| Formula | Symmetry | Case | Theory | Result | measured |
|---|---|---|---|---|---|
| tetragonal Cd$_2$GeTe$_4$ | I$\bar{4}$, #82 | - | SevenNet-l3i5 (machine-learned potential) | min. optical phonon freq. at Γ (imag. as negative) 43.52 1/cm | - |
| Rb2AsCl5 | I4mm | - | PBEsol | volume 31 Å³ per atom | - |
| cubic VCoGe | F$\bar{4}$3m, #216 | - | r2SCAN | heat of formation -0.4 eV/atom | - |
| rhombohedral ZnPbF$_6$ | R$\bar{3}$, #148 | uniaxial strain ∥ [1$\bar{1}$00]: +2% | PBE0+SOC | volume 15 Å³ per atom | unstrained ZnPbF6 (R-3): volume 13.86 Å³/atom (diffraction) |
| monoclinic lead(IV) oxide | C2/m, #12 | - | SCAN | electronic density of states near the Fermi level (within about 0.4 eV) 0.316 states/eV per atom | - |
| orthorhombic TaMo$_3$CN | Imm2, #44 | - | PBEsol | min. optical phonon freq. at Γ (imag. as negative) 135.1 1/cm; electron-phonon coupling constant λ 0.437; electronic mean free path at T = 300 K 5.634 nm | - |
| Mg2In3AlO8 | R-3m | on the lattice of Cd2In3AlO8 | PBE0 | computed lowest direct band-gap energy E$_{dir}$ 3.981 eV | - |
| orthorhombic MgZn$_2$Cd$_4$O$_7$ | Imm2, #44 | - | HSE06 | computed energy gap 1.6 eV | - |
| hcp hafnium | P6$_3$/mmc, #194 | (10$\bar{1}$0)-plane biaxial strain: +1% | PBEsol | volume 22 Å³ per atom | unstrained Hf (P63/mmc): volume 22.35 Å³/atom (diffraction) |
| orthorhombic Na$_2$LiTlI$_4$ | Cmmm, #65 | (010)-plane biaxial strain: +0.5% | HSE06 | computed lowest direct band-gap energy E$_{dir}$ 4.083 eV | - |
| tetragonal Mg$_2$STe | I$\bar{4}$2d, #122 | - | r2SCAN | volume 28 Å³ per atom | - |
| tetragonal NaScGeO$_4$ | I$\bar{4}$, #82 | - | PBEsol | min. optical phonon freq. at Γ (imag. as negative) 144.2 1/cm; mean clamped-ion dielectric constant 2.899; polarization-averaged long-wavelength refractive index 1.703; birefringence n$_∥$ − n$_⊥$ relative to the optic axis 0.085 | - |